Simulation summary

With DFT-r2SCAN, we obtain for CoGe2 (Cmce) (+1.5% biaxial strain in the (100) plane) a volume of 14 Å³/atom. Calculations on In2Ga2AsSb3 (Pmm2) with PET-OMat-S (machine-learned potential) yield a shear modulus (Hill average) of 22.51 GPa, a Young's modulus (Hill average) of 57.23 GPa, a Poisson's ratio (Hill average) of 0.271, a Vickers hardness (empirical estimate) of 3.399 GPa, a longitudinal speed of sound in a polycrystal of 3.667 km/s and a transverse speed of sound in a polycrystal of 2.055 km/s. With DFT-PBEsol, we obtain for LiSr2AgP2 (P-6m2) an elastic constant C13 of 28.31 GPa, an elastic constant C33 of 76.80 GPa, an elastic constant C44 of 37.32 GPa, a Poisson's ratio (Hill average) of 0.213, a longitudinal speed of sound in a polycrystal of 4.971 km/s and a transverse speed of sound in a polycrystal of 3.001 km/s. With DFT-PBEsol, we obtain for titania-II (Pbcn, orthorhombic) (biaxially strained by -1.5% in the (001) plane) an energy relative to the unstrained cell of 5.254 meV/atom and a mean in-plane stress, positive in tension of -5.662 GPa. Calculations on orthorhombic AlGaMn4 (Cmmm, orthorhombic) (biaxially strained by -3.6% in the (001) plane) with PBEsol+DMFT yield a largest lasting moment of a d shell in the paramagnet of 0.358 μB, a largest instantaneous moment of a d shell of 1.977 μB and a mass enhancement of the quasiparticles of 1.467. Calculations on tetragonal Fe4Re (I4/mmm, tetragonal) with rVV10 (remark: doubtful: it includes the strain energy of another functional's geometry) yield a formation energy of 0.0 eV/atom. Calculations on Mg3ZnAl3Ge2 (P-62m) with DFT-PBEsol yield a resistivity at 300 K of 22 μΩ cm. Calculations on tetragonal Al2HfSi (I4/mmm, tetragonal) with DFT-PBEsol yield a resistivity times mean free path, ρλ (in the basal plane) of 13.03 10⁻¹⁶ Ω m² and a resistivity times mean free path, ρλ (along c) of 10.37 10⁻¹⁶ Ω m². With SOGGA, we obtain for trigonal Al3Hg3S3IBr2 (P31m, trigonal) (remark: doubtful: the cell and its end members may not have kept one structure) an energy of mixing from HgAlSBr and HgAlSI in the P3m1 structure of -13.40 meV/atom. With PET-OMAD-S+D3(BJ) (machine-learned potential), we obtain for tetragonal Ga2S2Se (I41md, tetragonal) a mean lattice thermal conductivity at 300 K of 2.686 W/(m K), a lattice thermal conductivity across the c axis at 300 K of 2.547 W/(m K), a lattice thermal conductivity along the c axis at 300 K of 2.965 W/(m K) and a mean lattice thermal conductivity at 300 K with a single isotope of each element of 2.719 W/(m K). With TM, we obtain for Ga3AlAsP3 (Pm) (remark: doubtful: it includes the strain energy of another functional's geometry) a formation energy of -0.4 eV/atom. With WC, we obtain for CaNbSbO6 (Cm) an electron effective mass of 0.72 m_e. Calculations on tetragonal Au2MoMg (P4/mmm, tetragonal) with DFT-PBEsol yield a computed band gap of 0.0 eV. Calculations on monoclinic Al2In6P5As3 (Cm, monoclinic) with DFT-r2SCAN (remark: without LO-TO splitting) yield a highest zone-center phonon of 405 cm-1. With DD-r²SCANH, we obtain for rhombohedral BiLiS2 (R-3m, rhombohedral) (biaxially strained by +0.75% in the (0001) plane) a computed smallest direct gap of 2.162 eV. Calculations on monoclinic Ba2CaWO6 (barium calcium tungstate) (C2/m, monoclinic) with DFT-r2SCAN yield a lattice constant a of 10.28 Å, a lattice constant b of 5.933 Å, a lattice constant c of 5.962 Å, a density of 6.656 g/cm³, a mean distance to the nearest neighbour of 2.131 Å and a β of the conventional cell of 125.3 °. Calculations on tetragonal AgCaSr2 (P4mm, tetragonal) with DFT-r2SCAN yield a volume of 39 Å³/atom. With WC, we obtain for Sn2ReMoS8 (P3m1) a density of states within about 0.4 eV of the Fermi level of 0.232 states/eV per atom. With DFT (LDA), we obtain for monoclinic CdK2Br2Cl2 (C2/m, monoclinic) ((001) in-plane biaxial strain of -2.25%, no out-of-plane cell relaxation) a lowest optical phonon at the zone centre (negative if imaginary) of 63.10 cm⁻¹. Calculations on monoclinic Mn4CdSe4Te (Cm, monoclinic) with HISS (remark: not the ground state) yield a computed band gap of 1.8 eV. Calculations on rhombohedral PdCa2Se (R-3m, rhombohedral) with DFT-r2SCAN yield an electron effective mass of 0.14 m_e. With DFT-HSE06, we obtain for tetragonal PdIrNb2 (P4/mmm, tetragonal) (remark: doubtful: it includes the strain energy of another functional's geometry) a formation energy of -0.5 eV/atom. With DFT-PBEsol, we obtain for orthorhombic Li4RbCsSb2 (Pmm2, orthorhombic) (remark: doubtful) a hole mass (harmonic mean over directions) of 0.343 m_e. With DFT-PBEsol, we obtain for hexagonal Ti4C2AsSe (P-6m2, hexagonal) a volume of 13 Å³/atom. Calculations on epsilon-SnCu3 (Pmmn, orthorhombic) with optB86b-vdW yield a density of states within about 0.2 eV of the Fermi level of 0.267 states/eV per atom. With DFT-HSE06, we obtain for ceria (CeO2) (Fm-3m) (-1.5% biaxial strain in the (110) plane) a computed band gap of 3.5 eV. Experiment gives unstrained CeO2 (fluorite, Fm-3m) a band gap of 3.23 eV (diffuse reflectance). With DFT-PBEsol, we obtain for orthorhombic PbGe3Sn2S2Se4 (Amm2, orthorhombic) a formation energy of -0.3 eV/atom. Calculations on CsNaCdSe2 (I-4m2) with SCAN+rVV10 yield a formation energy of -1.1 eV/atom. With BEEF-vdW, we obtain for Sc3CoIn2 (P4/mmm) (-2.4% biaxial strain in the (110) plane) (remark: doubtful) a density of states within about 0.2 eV of the Fermi level of 0.457 states/eV per atom and an energy relative to the unstrained cell of 11.61 meV/atom. Calculations on orthorhombic WVB2 (Amm2, orthorhombic) (external pressure of 10 GPa) with DFT-r2SCAN (remark: without LO-TO splitting) yield a highest zone-center phonon of 757 cm-1. Calculations on orthorhombic TiGeO4 (Cmmm, orthorhombic) with DFT-HSE06 (remark: doubtful: it includes the strain energy of another functional's geometry) yield a formation energy of -2.5 eV/atom. With revTPSS, we obtain for SrCaS2 (R-3m) a computed band gap of 2.5 eV.